First-principles data

cubic NaLaOsH$_{6}$ (space group F-43m); DD-RSH-CAM; calculated E$_{g}$ 4.62 eV
rhombohedral Ta$_{2}$C (space group R-3m); r2SCAN+D3(BJ)+SOC; V/N 13.8 Å^3/atom; vs experimental value: Ta2C (P-3m1): volume = 13.77 Å³/atom (293 K, diffraction)
tetragonal Al$_{4}$NPAs$_{2}$ (space group P-4m2); GGA-PBEsol; compression modulus 93 GPa
triclinic ordered LiIn$_{0.5}$Ga$_{0.5}$S$_{1.5}$Se$_{0.5}$ (space group P1); PBEsol+D3(BJ); calculated E$_{g}$ 2.22 eV
rhombohedral B$_{2}$PSb (space group R3m), (0001) plane strained biaxially by +3%; HSEsol; calculated E$_{g}$ (direct) 1.726 eV
CoAlSi (space group P21/m), at 6 GPa; HSE; mean density of states in a window of roughly ±0.2 eV centred on E$_{F}$ 0.348 states/eV per atom
wurtzite BN; GGA-PBEsol; softest optical mode frequency at q = 0 (negative if unstable) 468.0 cm⁻¹; orientation-averaged phonon thermal conductivity at 300 K 713.9 W/(m K); lattice thermal conductivity κ$_{⊥}$ (normal to c) at 300 K 732.6 W/(m K); κ$_{L}$ along the c axis at 300 K 676.5 W/(m K); isotropic average of the lattice thermal conductivity tensor at 300 K in the absence of isotopic disorder 1329 W/(m K); vs experimental value: BN (P63/mmc): thermal conductivity = 4.8 W/(m K) (along c, 295 K, time-domain thermoreflectance); BN (hexagonal, P63/mmc): thermal conductivity = 400 W/(m K) (in the basal plane, 298 K, bulk, approximate); BN (phase not stated): thermal conductivity = 60 W/(m K) (ceramic, 298 to 373 K)
1T-SiTe$_{2}$; rVV10; mean density of states in a window of roughly ±0.2 eV centred on E$_{F}$ 0.527 states/eV per atom; mean Fermi velocity ⟨v$_{F}$⟩ 5.024 10⁵ m/s
cubic Mg$_{2}$PtAg (space group Fm-3m); r²SCAN; total EPC strength λ 0.250; electron mean free path λ (300 K) 22.34 nm
rhombohedral ordered ZnSe$_{0.6}$Te$_{0.4}$ (space group R3m); optB86b-vdW (remark: doubtful: it includes the strain energy of another functional's geometry); formation energy -0.54 eV/atom
orthorhombic CaIrFeGe$_{2}$ (space group F222); r²SCAN; magnetic moment 0.56 μ_B/atom
monoclinic Ta$_{2}$NbCN$_{2}$ (space group Pm); r²SCAN; ρ(300 K) 27.1 μΩ cm
cubic BaFeO3 (space group Pm-3m), +1.2% biaxial strain in the (111) plane; LAK; magnetic moment 0.81 μ_B/atom; vs experimental value: unstrained BaFeO3 (cubic perovskite, Pm-3m): saturation moment per atom = 0.7 μB (powder, in a saturating field, magnetisation)
monoclinic PbNb$_{2}$O$_{6}$ (space group C2/m); r2SCAN+rVV10; V/N 14.7 Å^3/atom; vs experimental value: PbNb2O6 (R3m): volume = 13.62 Å³/atom (diffraction)
trigonal ScYN$_{2}$ (space group P-3m1); LDA (remark: doubtful: it includes the strain energy of another functional's geometry); formation energy -2.16 eV/atom
monoclinic ordered Cd$_{0.5}$Hg$_{0.5}$S$_{0.25}$Se$_{0.75}$ (space group Pm); HISS; reciprocal of the direction-averaged inverse hole effective mass 0.258 m₀; ΔH$_{mix}$ relative to Cd$_{4}$SSe$_{3}$ (Pm) and Hg$_{4}$SSe$_{3}$ (Pm) 0.533 meV atom⁻¹
CaOCl (space group C2/m); MACE-MPA-0+D3(BJ) (machine-learned potential); softest optical mode frequency at q = 0 (negative if unstable) 105.9 cm⁻¹
RuB2 (space group Pmmn), +1.5% shear strain between [001] and [100]; r²SCAN; ⟨d$_{NN}$⟩ 1.931 Å; minimum first-shell distance around B 1.819 Å; maximum first-shell bond length around boron 1.889 Å
orthorhombic NbCoMo$_{4}$ (space group Cmm2), (001)-plane biaxial strain: +2.4%, cell clamped out of plane; PET-MAD-S 1.6 (machine-learned potential); E$_{strain}$ 21.56 meV atom⁻¹; average in-plane stress (tensile positive) 9.347 GPa
SrCaSn2O6 (space group Imm2); GGA-PBEsol; V/N 12.9 Å^3/atom
trigonal PdInNiSn$_{2}$ (space group P3m1), in the unit cell of PdAuNiSn$_{2}$; optB86b-vdW; mean density of states in a window of roughly ±0.2 eV centred on E$_{F}$ 0.507 states/eV per atom
monoclinic Mg$_{2}$C$_{3}$ (space group C2/m), +1.2% uniaxial strain parallel to [001]; MN15-L; calculated E$_{g}$ (direct) 2.568 eV
PtZn3 (space group I4/mmm); GGA-PBEsol; phonon-induced electrical resistivity parallel to the basal plane at 300 K 8.250 μΩ cm; 300 K lattice-scattering resistivity along c 14.71 μΩ cm; total EPC strength λ 0.342; electron mean free path λ (300 K) 12.61 nm
tetragonal La$_{2}$RhAuC (space group P4/mmm); PET-MAD-S 1.6 (machine-learned potential); shear modulus (VRH average) 35.31 GPa; E$_{Hill}$ 94.89 GPa; C11 165.1 GPa; C12 53.40 GPa; C13 51.01 GPa; C33 299.1 GPa
tetragonal ordered MgSn$_{0.5}$Ge$_{0.5}$As$_{2}$ (space group I-4); PET-MAD-S 1.6 (machine-learned potential); C44 35.22 GPa; largest normal-mode wavenumber at the simulation cell's Brillouin-zone center 297.3 cm⁻¹; ν$_{H}$ 0.298; longitudinal wave speed c$_{L}$ in a polycrystal 4.528 km/s; transverse elastic wave velocity in the polycrystal 2.427 km/s; Debye temperature from elastic constants 271.4 K
MgCu2In (space group Fm-3m); GGA-PBEsol; C44 74.37 GPa; ν$_{H}$ 0.319
rhombohedral CaPtAuIn (space group R3m); GGA-PBEsol; softest optical mode frequency at q = 0 (negative if unstable) 51.50 cm⁻¹
tetragonal MgNiO$_{2}$ (space group P4/mmm); PET-OMat-S (machine-learned potential); V/N 9.5 Å^3/atom
rhombohedral SrPtGe$_{2}$ (space group R-3m); GGA-PBEsol (remark: without LO-TO splitting); highest-frequency Γ mode without LO–TO splitting 191 cm⁻¹
rhombohedral CsNa$_{2}$ScCl$_{6}$ (space group R3); GGA-PBEsol; static dielectric constant κ 8.0
tetragonal ordered Ba$_{2}$Sb$_{0.5}$As$_{0.5}$ (space group P4/mmm), in the unit cell of Sr$_{4}$SbAs; HSE12; calculated E$_{g}$ 0.00 eV
triclinic WMo$_{2}$ (space group P-1), (010) plane strained biaxially by -3%; r²SCAN; softest optical mode frequency at q = 0 (negative if unstable) 127.5 cm⁻¹